First-principles data

crystal & space group & case & method & remark & result & lab value \\
\hline
clinopyroxene CaZnGe2O6 & C2/c & (110) surface, ending in O over ZnO, from the bulk band edges & DFT (r2SCAN) & - & E$_{vac}$ − E$_{VBM}$ 7.61 eV & - \\
Si (silicon) & - & interstitial palladium diffusion, neutral & hybrid DFT (HSE06) & - & E$_m$ (3D) 0.15 eV & - \\
Al$_9$Co$_2$Sr & P6/mmm, hexagonal & (11$\bar{2}$0) surface plane, half a plane of Al termination above 2 Al and SrCo$_2$Al$_3$ & DFT (r2SCAN) & - & E$_{vac}$ − E$_F$ 4.06 eV & - \\
cubic BAs & F-43m & (110) surface, ending in BAs over BAs, from the bulk band edges & DFT (r2SCAN) & - & EA 3.83 eV & - \\
O$_8$Ru$_2$Sr & R$\bar{3}$, rhombohedral & neutral vacancy on the ruthenium sublattice, in the ruthenium-rich limit & DFT (r2SCAN) & - & E$_f$ (unrelaxed) 12.42 eV; ΔM$_{tot}$ -4 μB & - \\
GaN (gallium(III) nitride) & - & hydrogen–vacancy complex (H$_\text{i}$–V$_\text{N}$) & DFT (r2SCAN) & the atom fills the vacancy & trap level E$_t$ − E$_v$ (0/2+) 1.67 eV & - \\
As$_3$Cd$_2$SbSn$_2$ & C2, monoclinic & (0 0 1) surface plane, Cd termination above As & r²SCAN+rVV10 & - & E$_{vac}$ − E$_F$ 4.91 eV & - \\
Sn$_{0.121}$Zr$_{0.879}$Se$_2$ & P$\bar{3}$m1, trigonal & randomly mixed alloy & r²SCAN+rVV10 & - & average nearest-neighbor distance d(Sn–Se) 2.71 Å; average nearest-neighbor distance d(Zr–Se) 2.69 Å & - \\
B$_6$Ba$_2$MgO$_{12}$ & R$\bar{3}$, rhombohedral & vacancy on the oxygen sublattice, on the 18f position with (x, y, z) = (0.05, 0.22, 0.41) & r²SCAN with HSE06 band edges & - & zero-phonon transition energy for hole capture by the q = -1 defect 5.81 eV; Franck-Condon shift d$_{FC}$ for capture of a hole by a center of charge -1 1.09 eV; average phonon energy for hole capture in charge state -1 120 meV; ΔE$_b$ (classical, nonradiative hole capture, q = -1) 5.14 eV; PL band maximum ħω_max for radiative capture of a VBM hole in charge state -1 4.73 eV; free-to-bound emission linewidth at 300 K (hole capture in charge state -1) 0.86 eV & - \\
Be$_{13}$Sr & Fm$\bar{3}$c, cubic & (1 0 0) surface plane, Sr termination above 2 Be & DFT (r2SCAN) & - & E$_{vac}$ − E$_F$ 1.91 eV & - \\
BaAlF$_5$ (barium pentafluoroaluminate) & P2$_1$/c, monoclinic & interstitial fluorine & hybrid DFT (HSE06) & - & trap level E$_t$ − E$_v$ (0/+) 0.75 eV; trap depth E$_c$ − E$_t$ (0/+) 8.92 eV; trap level E$_t$ − E$_v$ (-/0) 2.70 eV; trap depth E$_c$ − E$_t$ (-/0) 6.97 eV & - \\
AlN (aluminum nitride) & - & gold at the aluminum position & hybrid DFT (HSE06) & - & full width at half maximum of the emission band at 300 K for electron capture at charge -1 0.56 eV & - \\
Zr4N & Cmce & (110) surface, ending in 2 Zr over N & DFT (r2SCAN) & - & E$_{vac}$ − E$_F$ 3.07 eV & - \\
MgO (magnesia) & - & vacancy–scandium complex (V$_\text{O}$–Sc$_\text{Mg}$) & hybrid DFT (HSE06) & at or just beyond a band edge in HSE06 & trap level E$_t$ − E$_v$ (-/0) 6.55 eV; trap depth E$_c$ − E$_t$ (-/0) -0.01 eV & - \\
BiSbTe$_3$ & P2/m, monoclinic & - & r²SCAN+rVV10 & - & computed band gap E$_g$ 0.47 eV & - \\
MgS$_4$Zn$_3$ & I$\bar{4}$2m, tetragonal & (0 0 1) surface plane, half a plane of Zn termination above 2 S, from the bulk band edges & DFT (r2SCAN) & - & EA 3.11 eV & - \\
Ba$_3$BiO & Pm$\bar{3}$m, cubic & (1 0 0) surface plane, half a plane of Ba$_2$O termination above BaBi & r²SCAN+rVV10 & - & perpendicular relaxation of the outermost oxygen atoms away from the slab's central plane -0.22 Å & - \\
S$_3$Sr$_2$Zn & Pnma, orthorhombic & antisite zinc on the sulfur sublattice, Wyckoff site 4c, atomic coordinates 0.01, 0.25, 0.4 & r²SCAN with HSE06 band edges & - & trap level E$_t$ − E$_v$ (+/2+) 1.45 eV; trap depth E$_c$ − E$_t$ (+/2+) 1.93 eV; trap level E$_t$ − E$_v$ (0/+) 1.98 eV; trap depth E$_c$ − E$_t$ (0/+) 1.40 eV; trap level E$_t$ − E$_v$ (-/0) 2.80 eV; trap depth E$_c$ − E$_t$ (-/0) 0.58 eV & - \\
CuGa$_2$Zr & P4/mmm, tetragonal & (0 0 1) surface plane, half a plane of Ga termination above ZrCu & DFT (r2SCAN) & - & surface energy 2.02 J m-2 & - \\
O$_8$Sr$_2$Zr$_3$ & C2/m, monoclinic & nitrogen at the oxygen position, 4i position, fractional coordinates 0.1, 0, 0.41 & hybrid DFT (HSE06) & - & trap level E$_t$ − E$_v$ (2+/3+) 0.68 eV; trap depth E$_c$ − E$_t$ (2+/3+) 4.83 eV; trap level E$_t$ − E$_v$ (0/2+) 1.53 eV; trap depth E$_c$ − E$_t$ (0/2+) 3.98 eV; trap level E$_t$ − E$_v$ (-/0) 2.04 eV; trap depth E$_c$ − E$_t$ (-/0) 3.47 eV & - \\
AgCoS2 & R-3m & (01-12) surface, ending in S over AgCo & DFT (r2SCAN) & - & surface energy 0.59 J m-2 & - \\
chalcopyrite BeGeN$_2$ & - & interstitial nitrogen & hybrid DFT (HSE06) & - & trap level E$_t$ − E$_v$ (+/2+) 0.46 eV; trap depth E$_c$ − E$_t$ (+/2+) 4.00 eV; trap level E$_t$ − E$_v$ (0/+) 2.08 eV; trap depth E$_c$ − E$_t$ (0/+) 2.37 eV; trap level E$_t$ − E$_v$ (-/0) 2.88 eV; trap depth E$_c$ − E$_t$ (-/0) 1.58 eV & - \\
wurtzite beryllia & P6$_3$mc, hexagonal & vacancy–boron complex (V$_\text{Be}$–B$_\text{Be}$) & PBE0 & some electrons of B_Be–v_Be(-5) may be the host's own; B_Be–v_Be(-5) may not be converged & trap level E$_t$ − E$_v$ (5-/3-) 9.67 eV & - \\
BiOSe & I4/mmm, tetragonal & (1 1 2) surface plane, Bi termination above Se & DFT (r2SCAN) & - & perpendicular relaxation of the outermost bismuth atoms away from the slab's central plane -0.46 Å & - \\
BaDy$_2$O$_5$Pd & P4/mbm, tetragonal & self-localized hole & DFT (r2SCAN) & - & stabilisation energy of the self-trapped state 0.41 eV; energy level above the valence band maximum 1.10 eV; lattice distortion energy 0.69 eV; barrier height for site-to-site hopping 0.24 eV & - \\
Ba2YTaO6 & I4/m & W on Ta's site & r²SCAN with HSE06 band edges & further charges may be stable & unpaired electron count at charge +1 0.00; unpaired electron count at charge 0 1; unpaired electron count at charge -1 2; unpaired electron count at charge -2 3 & - \\
NaCl-type calcium selenide & - & (2 1 0) surface plane, half a plane of CaSe termination above CaSe, from the bulk band edges & r²SCAN+rVV10 & - & EA 2.58 eV & CaSe (Fm-3m): electron affinity 2.32 eV (temperature dependence of conductivity and thermionic emission) \\
As$_2$La$_3$ & R$\bar{3}$m, rhombohedral & - & r²SCAN+rVV10 & - & distance between the nearest lanthanum and arsenic atoms 3.00 Å & - \\
Ba$_3$O$_2$S & P$\bar{3}$m1, trigonal & (10$\bar{1}$1) surface plane, half a plane of S termination above Ba, from the bulk band edges & hybrid DFT (HSE06) & - & EA 1.78 eV & - \\
BaAl2Te4 & P4/nbm & self-trapped electron & r²SCAN+rVV10 & no self-trapped carrier was found & stabilisation energy of the self-trapped state 0.00 eV & - \\
Cu2SiSeS2 & Imm2 & V on Cu's site, in the growth that favours it most & r²SCAN with HSE06 band edges & further charges may be stable & defect formation enthalpy with the Fermi energy at midgap 2.02 eV & - \\
monoclinic zirconium oxide & P2$_1$/c, monoclinic & magnesium–chlorine complex (Mg$_\text{Zr}$–Cl$_\text{O}$) & hybrid DFT (HSE06) & the host may rearrange around Cl_O(+3); the host may rearrange around Mg_Zr(+2) & complex binding energy for Fermi level at the host's own trapped hole's level (energy cost of separating the pair) 1.01 eV & - \\